Simulation summary

crystal	space group	case	functional	result	experiment
HgInPSe	R3m, #160	-	B3LYP	calculated smallest direct gap 0.660 eV	-
InBiO$_4$	Cmmm, #65	-	HISS	calculated smallest direct gap 2.188 eV; hole mass (harmonic mean over directions) 1.466 m_e	-
Na$_3$BiS$_4$	I-43m, #217	in the unit cell of Na$_3$SbS$_4$	HSE06 hybrid DFT	calculated smallest direct gap 1.974 eV	-
zirconium disulfide (ZrS$_2$)	P6$_3$mc, #186	+3.6% strain applied along the [0001] axis	DD-r2SCANH	calculated smallest direct gap 2.674 eV	-
fergusonite LaNbO4	C2/c	+2% biaxial strain in the (010) plane	HSE06 hybrid DFT	calculated smallest direct gap 5.352 eV	unstrained LaNbO4 (monoclinic fergusonite, C2/c): band gap = 4.35 eV (powder, UV-vis diffuse reflectance)
AgSc2AsSe2	I-4m2	+2% uniaxial strain along [100]	HSE06 hybrid DFT	calculated smallest direct gap 2.375 eV; energy relative to the unstrained cell 1.482 meV/atom; uniaxial stress, positive in tension 0.595 GPa	-
ordered chalcopyrite zinc tin phosphide	-	P = 2 GPa	HSE06 hybrid DFT	calculated smallest direct gap 1.859 eV	ZnSnP2 (I-42d) at ambient pressure: band gap = 1.66 eV
Cs3RbLi2P2	Pm	-	r2SCAN meta-GGA	calculated smallest direct gap 1.404 eV	-
MgZnCuInS$_4$	I-4, #82	+6.75% shear deformation between [001] and [110]	HSE06 hybrid DFT	calculated smallest direct gap 2.113 eV	-
In5NP3As	Imm2	-2% uniaxial strain along [100]	HSE06 hybrid DFT	calculated smallest direct gap 0.406 eV	-
Cs$_2$AuCl	Cmcm, #63	under biaxial strain of -1.2% in the (001) plane	PBEsol+D3(BJ)	calculated smallest direct gap 0.735 eV	-
yttrium orthoaluminate (YAlO$_3$)	R-3c, #167	-	vdW-DF-cx	calculated smallest direct gap 5.159 eV	-
wurtzite cadmium sulfide	P6$_3$mc, #186	+1.5% strain applied along the [1-100] axis	r2SCAN meta-GGA	calculated smallest direct gap 1.584 eV	unstrained CdS (P63mc): band gap = 2.5 eV (298 K)
lithium peroxide (LiO)	C2/m, #12	P = 6 GPa	DD-r2SCANH	calculated smallest direct gap 7.472 eV	LiO (P63/mmc) at ambient pressure: optical gap = 3.0 eV (powder, 295 K, UV/Vis diffuse reflectance)
LiVSe3	Cm	-	HSE06 hybrid DFT	calculated smallest direct gap 1.665 eV	-
LuCu2GaS4	I-4	-	HSE06 hybrid DFT	calculated smallest direct gap 2.642 eV	-
Ag$_4$IClBr$_2$	I-4, #82	-	HSE06 hybrid DFT	calculated smallest direct gap 2.497 eV; hole mass (harmonic mean over directions) 0.686 m_e	-
RbAgC$_2$	P4/mmm, #123	in the unit cell of KAgC$_2$	HSE06 hybrid DFT	calculated smallest direct gap 3.592 eV	-
Mg2SnPbS2Se2	Cm	-2% uniaxial strain along [001]	PBE0-1/3	calculated smallest direct gap 2.957 eV	-
MgCd$_2$WO$_6$	R3, #146	P = 7.5 GPa	DFT-LDA	calculated smallest direct gap 2.538 eV	-
SnHgTeSe	Cm	-	HSE06 hybrid DFT	calculated smallest direct gap 1.407 eV; hole mass (harmonic mean over directions) 0.599 m_e	-
Hg2TiSe2S2	Fmm2	-	mTASK	calculated smallest direct gap 1.496 eV	-
NaGeP	P6$_3$mc, #186	-	GGA-PBEsol	calculated smallest direct gap 1.334 eV	-
ZnSb$_2$Te	R3m, #160	-	r2SCAN0	calculated smallest direct gap 0.973 eV	-